Computed values

| Formula | Space group | System | Method | Remark | Calculated minimum direct band gap [eV] | experiment |
|---|---|---|---|---|---|---|
| InGa3Te2Se2 | P3m1 | at 2 GPa | hybrid DFT (HSE06) | - | 0.657 | - |
| GeSi2N4 | R3m | - | HSE06@PBE | - | 3.970 | - |
| B2 In1 N3 | Fmm2 | - | DFT (r2SCAN) | - | 3.522 | - |
| ScZnInO4 | R3m | +1% biaxial strain in the (0001) plane | r²SCANh | - | 3.180 | - |
| ordered Mg0.5Zn0.5Cl2 | P-4m2 | ε = +2% along [110], all other strain components zero | LAK | - | 4.963 | - |
| ordered Cd0.75Hg0.25Te | Cm | -0.5% (010) biaxial strain | HSE06@PBE | - | 1.023 | Cd0.75Hg0.25Te (alloy, F-43m): optical gap 1.15 eV (film, electrodeposited as x = 0.72, annealed at 300 C with Hg loss, optical absorption) |
| O6 Sc1 Sr2 Ta1 | Pmm2 | uniaxial strain ε = +0.5% along [100] | PBE+rVV10L | - | 1.556 | - |
| w-BN | P63mc | - | RPBE | - | 8.273 | BN (hexagonal (h-BN), P63/mmc): smallest direct gap 6.45 eV (film, doped, 300 K, photocurrent excitation spectroscopy) |
| Mo1 O5 Zr1 | I4mm | - | HSE06@PBE | - | 2.662 | - |
| β-silicon nitride | - | - | RPBE | - | 4.598 | Si3N4 (Fd-3m): band gap 4.85 eV (powder, soft X-ray emission and absorption) |
| Cl1 O4 Tl1 | F-43m | biaxially strained by +2.25% in the (110) plane, cell otherwise fixed | revPBE | - | 4.599 | - |
| wurtzite AlN | P63mc | - | vdW-DF-cx | - | 4.162 | band gap 5.9 eV (hexagonal, 293 K) |
| ordered In0.4Ga0.6As | R3m | +3% (0001) biaxial strain | PW91 | doubtful: the gap is so narrow that the bands may be crossed or inverted | 0.096 | In0.4Ga0.6As (alloy, F-43m): band gap 0.9 eV (polycrystal, direct, n-type, extrapolated to 0 K, optical absorption) |
| Ge2 Hf1 O8 Sn1 | I-4m2 | - | DFT (LDA) | - | 1.785 | - |
| ordered Sn0.5Si0.5O2 | P63mc | - | DFT-PBEsol | - | 2.978 | - |
| PZO (PbZrO3) | Amm2 | - | HSE06@PBE | - | 3.943 | - |
| LaAlO3 | Imma | +3.6% biaxial strain in the (001) plane, other dimensions held | DFT (r2SCAN) | - | 4.352 | unstrained LaAlO3 (perovskite, R-3c): band gap 5.6 eV |
| ordered InSe0.75S0.25 | - | 2D sheet | HSE06@PBE | - | 2.193 | - |
| gallium(II) sulfide (GaS) | P-6m2 | - | HSE06@PBE | - | 2.506 | GaS (phase not stated): smallest direct gap 3.05 eV (single crystal, 77 K) |
| Ge2 N2 O1 | Cmc21 | - | GLLB-SC | - | 4.516 | - |
| Bi1 I1 O2 Sr1 | Cmcm | -0.5% (010) biaxial strain | PBE0@PBE | - | 5.028 | - |
| ScBi2AlO6 | R3 | - | HSE03 | - | 2.524 | - |
| Ca1 O7 Sr2 Zr2 | I4mm | - | PBE+U | - | 3.366 | - |
| B1 In1 N2 | R3m | under 4 GPa | HSE06@PBE | - | 1.848 | - |
| delta-GaSe | P63mc | +2.4% biaxial strain in the (0001) plane | vdW-DF-cx | - | 0.232 | GaSe (P63mc): band gap 3.5 eV (film, 1 layer, 77 K, scanning tunnelling spectroscopy) |
| ordered W0.5Mo0.5Se2 | - | 2D sheet, uniaxial strain of +1.2% in the sheet plane, transverse to the shortest primitive vector | DFT-PBEsol | - | 1.520 | - |
| Hf1 O8 Sn3 | P2/m | - | DFT (LDA) | - | 1.226 | - |
| Al2 Ga1 N4 Sc1 | Cm | uniaxial strain ε = -4.5% along [010] | hybrid DFT (HSE06) | - | 4.571 | - |
| Hf1 O6 Sn1 Sr2 | P4/mmm | - | DFT (LDA) | - | 2.743 | - |
| Pb4Te3Se | Pm-3m | on the lattice of Ba4Te3Se | RPBE | - | 0.700 | - |
| Ba1 O6 Pb1 Sn2 | P4/mmm | uniaxial strain ε = +1% along [001] | WC | - | 1.366 | - |
| GaAl2AsSb2 | Imm2 | - | DFT (r2SCAN) | - | 0.924 | - |